Simulation summary

Ta2LuLaO8 in P2, using the YLuTa2O8 cell parameters by r2SCAN meta-GGA -> mean distance to the closest neighbouring atom 1.969 Å, mean bond length between the La site and its 8 nearest neighbours 2.415 Å
VSeTe, two-dimensional (2D) nanosheet by DFT (PBEsol) -> E_vac − E_VBM 5.3 eV
GeSiO4 in Cmmm, +2.4% uniaxial strain along [100], other dimensions held by r2SCAN meta-GGA -> strain energy per atom 8.504 meV atom⁻¹, longitudinal stress in uniaxial tension (+) or compression (−) 12.81 GPa
CdMgTe2 in P-4m2, using the MgMnTe2 cell parameters by HSE06 hybrid DFT -> computed lowest direct band-gap energy E_dir 2.547 eV
Nb3TaN4 in P-6m2, +1.5% axial strain in the [0001] direction by DFT (PBEsol) -> length of lattice vector a 5.849 Å, cell length c 2.903 Å, theoretical density 9.957 g/cc, mean distance to the closest neighbouring atom 2.219 Å, smallest first-neighbour distance of niobium 2.224 Å, maximum distance from Nb to its first-shell neighbors 2.235 Å
ZnCaO2 in P-4m2, biaxially strained by +1.5% in the (001) plane by DFT (PBEsol) -> average volume per atom 13 Å^3/atom
Sn2S3Se in P3m1, external pressure of 1 GPa by HSE06@PBE -> computed lowest direct band-gap energy E_dir 1.684 eV
HfCdRb2Se4 in P-6m2, biaxially strained by +1.5% in the (0001) plane by DFT (PBE) (remark: doubtful) -> electronic density of states near the Fermi level (within about 0.2 eV) 0.566 states/eV per atom
Zr3Ta3C4 in P3m1 by DFT (PBEsol) -> formation energy -0.6 eV per atom
RuTiSr2O6 in P4/mmm, sheared by +4.5% between the [100] and [001] axes by DFT (PBE) -> net magnetic moment μ 0.1 μB/atom
NiMoSi in F-43m by PET-OMat-S (machine-learned potential) -> formation energy 0.0 eV per atom
Cr5Te8 in P-3m1, external pressure of 2 GPa by DFT-LDA -> electronic density of states near the Fermi level (within about 0.4 eV) 0.520 states/eV per atom, DOS spin polarization near EF 53.69 %, largest on-site spin moment 2.827 μB
WGeSi in I4mm, biaxially strained by -3% in the (001) plane by DFT (PBEsol) -> length of lattice vector a 3.159 Å, cell length c 8.139 Å, theoretical density 11.63 g/cc, mean distance to the closest neighbouring atom 2.595 Å, smallest first-neighbour distance of germanium 2.630 Å, maximum distance from Ge to its first-shell neighbors 2.682 Å
Fe3PdCo3 in R3 by DFT (PBEsol) -> average volume per atom 11 Å^3/atom
CoMn7 in Cmmm by MACE-MPA-0 (machine-learned potential) -> G_VRH 75.99 GPa, modulus of elasticity (Hill average) 177.2 GPa, ν_VRH 0.166, speed of sound (longitudinal, polycrystalline) 4.790 km/s, transverse sound velocity vt of the polycrystalline aggregate 3.031 km/s, Debye temperature ΘD from the average sound velocity 444.6 K
CuH2AsO4 in Pna21 by DFT (PBE) (remark: doubtful) -> computed lowest direct band-gap energy E_dir 0.329 eV
β-Si3N4, initial structure: P63/m by DFT (PBEsol) -> energy per atom referenced to the P31c structure -0.40 meV atom⁻¹
NbTaC in P2/m by SCAN (remark: doubtful: it includes the strain energy of another functional's geometry) -> formation energy -0.6 eV per atom
L12 Pd3Fe in Pm-3m by DFT (PBE) (remark: doubtful) -> electronic density of states near the Fermi level (within about 0.2 eV) 0.897 states/eV per atom
MoReSe4, two-dimensional (2D) nanosheet by r2SCAN meta-GGA -> WF 4.4 eV
cubic TiPbO3, optimized from Pm-3m input geometry by DFT (PBEsol) -> average volume per atom 12 Å^3/atom [observed: TiPbO3 (P4mm): volume 12.68 Å³/atom (298 K, diffraction)]
SiGe5 in P2_1 by PET-MAD-S 1.6 (machine-learned potential) -> formation energy 0.2 eV per atom
Ni3MnLa3 in Cmcm by DFT (PBE) -> largest on-site spin moment 3.350 μB
Sn3Se4S2, two-dimensional (2D) nanosheet, uniaxially strained in-plane by +2%, normal to a shortest lattice vector by DFT (PBE) -> CBM effective mass 0.36 m₀
Ge3Hf3N8 in P-6 by PET-OMat-S (machine-learned potential) -> c44 25.90 GPa, ν_VRH 0.386, speed of sound (longitudinal, polycrystalline) 5.224 km/s, transverse sound velocity vt of the polycrystalline aggregate 2.254 km/s, Debye temperature ΘD from the average sound velocity 307.9 K
LaCd2 in P6/mmm by DFT-LDA (remark: without LO-TO splitting) -> maximum zone-center phonon frequency (no LO-TO splitting) 143 1/cm
Sn2TiZrS8 in C2/m, biaxially strained by -3.6% in the (001) plane by r2SCAN meta-GGA -> maximum distance from Sn to its first-shell neighbors 2.584 Å, lattice strain Δd/d0 of the (001) planes 1.599 %
FeCoB2 in Pmn21, +1.5% uniaxial strain along [010] by DFT (PBEsol) -> maximum distance from Fe to its first-shell neighbors 2.137 Å, average strain perpendicular to the loading direction -0.491 %
GaIn2Sb3 in I-4m2 by DFT (PBEsol) -> length of lattice vector a 4.511 Å, cell length c 19.20 Å, theoretical density 5.649 g/cc, mean distance to the closest neighbouring atom 2.746 Å
K3Sb2Cl9 in P321, biaxially strained by +3% in the (0001) plane by r2SCAN meta-GGA -> average volume per atom 33 Å^3/atom
In in Im-3m, +2% axial strain in the [111] direction by SevenNet-l3i5 (machine-learned potential) -> average volume per atom 28 Å^3/atom [observed: unstrained In (I4/mmm): volume 26.14 Å³/atom (diffraction)]
MoWO6 in P4mm, ε_biax = +2% in the (001) plane, all other strains zero by DFT (PBEsol) -> strain energy per atom 15.96 meV atom⁻¹, average in-plane stress (tensile positive) 9.170 GPa